Computed values

- orthorhombic SrCO3 [Pnma]: LDA calculated smallest direct gap 4.359 eV
- rhombohedral BN: r²SCAN+rVV10 volume 8.8 Å³/atom; vs experiment: BN (F-43m): volume 5.91 Å³/atom (diffraction)
- orthorhombic EuPdGe2 [Immm]: PBE+U largest spin moment on one atom 6.720 μB
- rhombohedral SnGe [R-3m]: AM05+SOC density of states within about 0.2 eV of the Fermi level 0.184 states/eV per atom
- trigonal MoReTe4 [P-3m1]: PBE+D3(BJ) volume 24.0 Å³/atom
- rhombohedral Mg2Cd4ZnSe7 [R3m]: PET-MAD-S 1.6 (machine-learned potential) volume 27.2 Å³/atom
- β-BiI [C2/m], (100) in-plane biaxial strain of +1%: optB88-vdW energy relative to the unstrained cell 0.854 meV/atom, mean in-plane stress, positive in tension 0.319 GPa
- rock-salt GeC: LDA density of states within about 0.2 eV of the Fermi level 0.422 states/eV per atom, mean Fermi velocity 6.974 10⁵ m/s